DFT results

| Formula | Space group | Case | measured | Method | Remark | Result |
|---|---|---|---|---|---|---|
| lanthanum yttrium antimonide (La3YSb4) | Cmmm | - | - | r²SCAN+rVV10 | - | DOS within ~0.2 eV of EF 0.089 states/eV per atom |
| CsCl-type MnRh | - | +2.4% biaxial strain in the (110) plane | unstrained MnRh (Pm-3m): volume 14.10 Å³/atom (diffraction) | r2SCAN | - | mean atomic volume 14 Å³/atom |
| LaPdGeC | P4/nmm | - | - | HSE06 | doubtful: it includes the strain energy of another functional's geometry | formation energy from the elements -0.5 eV per atom |
| Ta-In compound Ta3In | Pm-3n | - | - | LDA | - | DOS within ~0.2 eV of EF 1.511 states/eV per atom |
| platinum nickel silicide (PtNiSi2) | Pmc21 | - | - | PBEsol | - | bulk resistivity at room temperature 16 μΩ cm |
| V-Pt compound VPt3 | Fmmm | - | VPt3 (phase not stated): ordered moment 1 μB (for V, 1.7 K, atomically ordered) | PBEsol+SOC | - | DOS within ~0.4 eV of EF 0.968 states/eV per atom; largest local spin magnetic moment μ_spin 0.586 μ_B; maximum magnitude of the site-projected orbital moment 0.052 μ_B |
| SrZrO2Se | P4mm | - | - | PBEsol | - | elastic-constant Debye temperature TD 339.1 K |
| Pd3IrGeSi3 | R3 | - | - | PET-OMat-S (machine-learned potential) | without LO-TO splitting | highest-frequency Γ mode without LO–TO splitting 261 cm⁻¹ |
| rubidium copper zinc selenide (RbCuZnSe2) | Cmme | - | - | HISS | - | directionally averaged hole effective mass (harmonic mean) 0.797 mₑ; VRH shear modulus G 8.62 GPa; E_Hill 22.78 GPa; highest zone-center phonon frequency of the computed cell 309.7 cm⁻¹; isotropic Poisson ratio (VRH) 0.322; speed of sound (longitudinal, polycrystalline) 2.649 km s⁻¹ |
| Zr2ScAl9 | P-3m1 | - | - | PBEsol | - | mean atomic volume 17 Å³/atom |
| potassium lithium fluoride (KLi2F3) | Immm | +0.8% biaxial strain in the (010) plane | - | GW (G0W0@HSE06) | - | calculated E_gap 11.8 eV |
| C54 TiSi2 | - | +2.4% uniaxial strain along [100] | - | PBEsol | - | DOS within ~0.2 eV of EF 0.361 states/eV per atom; strain energy 7.361 meV per atom; uniaxial stress σ (positive in tension) 6.823 GPa |
| PbCd3Se3Te | Pmm2 | -3% biaxial strain in the (010) plane | - | optPBE-vdW | - | calculated min. direct gap 1.355 eV |
| In2ZnGeN4 | I-4 | - | - | AM05 | - | calculated min. direct gap 0.365 eV |
| ScPS | P4/nmm | - | - | HSE06 | - | mean atomic volume 16 Å³/atom |
| Mg6SeTe5 | R3 | - | - | r2SCAN | - | lowest zone-center optical phonon frequency (negative if imaginary) 43.76 cm⁻¹; mean electronic dielectric constant ε∞ 4.871; direction-averaged n(0) 2.207; ne − no 0.024 |
| orthorhombic SiS2 | - | - | - | rVV10 | - | lowest zone-center optical phonon frequency (negative if imaginary) 82.02 cm⁻¹ |
| In4CN2O | I-42m | - | - | MACE-MPA-0 (machine-learned potential) | - | formation energy from the elements -0.1 eV per atom |
| In6TeS5 | Cm | - | - | PET-OMAD-S+D3(BJ) (machine-learned potential) | - | VRH shear modulus G 15.77 GPa; E_Hill 40.67 GPa; highest zone-center phonon frequency of the computed cell 304.8 cm⁻¹; mixing energy relative to InTe and InS in the R-3m structure 13.84 meV per atom; isotropic Poisson ratio (VRH) 0.290 |
| vanadium zinc aluminum carbide (V4ZnAlC2) | P-6m2 | - | - | MS2 | - | DOS within ~0.2 eV of EF 0.603 states/eV per atom |
| CsNaPH | P3m1 | at 1 GPa | - | SG4 | - | calculated E_gap 1.4 eV |
| MgGa2Ge2 | I4/mmm | - | - | HSE06 | - | calculated E_gap 0.0 eV |
| gallium indium nitride (GaIn3N4) | Pmn21 | - | - | PET-OMAD-S (machine-learned potential) | - | formation energy from the elements -0.2 eV per atom |
| Ag2ScAlO4 | P-6m2 | 2 + 2 superlattice | - | PBEsol | - | bulk modulus 149 GPa |